Calculated properties

Al₄PtRu₃ (space group R3̄m) by GGA-PBEsol → volume 13.4 Å³/atom
H₄K₂Zn (space group I4/mmm) by LAK → electron effective mass 0.40 m₀
Bi₄LiNb₃O₁₄ (space group C2/c), shear strain of +3% between the [001] and [010] directions by DSH+SOC → calculated VBM–CBM gap 4.46 eV [experiment: unstrained Bi4LiNb3O14 (C2/c): band gap 3.0 eV (UV-visible spectra)]
Cu₄FeS₇Si₂ (space group C2) by GGA-PBEsol (remark: not the ground state) → max. atomic spin moment ms 2.975 Bohr magnetons
Rh₂Si₂U (space group Fmmm), (110) biaxial strain, ε = +2.25% by GGA-PBEsol → a 5.556 Å, lattice constant b 5.741 Å, c 10.21 Å, density 10.20 g/cm^3, average nearest-neighbour interatomic distance 2.527 Å, shortest Si nearest-neighbour distance 2.392 Å
TaZrSTe3 (space group P3m1) by vdW-DF3-opt2 → E_f -0.75 eV per atom
CsNa2P (space group Fm-3m) by GGA-PBEsol → volume 26.5 Å³/atom
Ge₂NbNi (space group P4/nmm), antiferromagnetic order between adjacent (110) planes by r²SCAN (remark: doubtful: the average over energy may be far from the value at the Fermi level itself, and can even change the other way) → D(E) averaged from about 0.4 eV below to about 0.4 eV above EF 0.562 states/eV per atom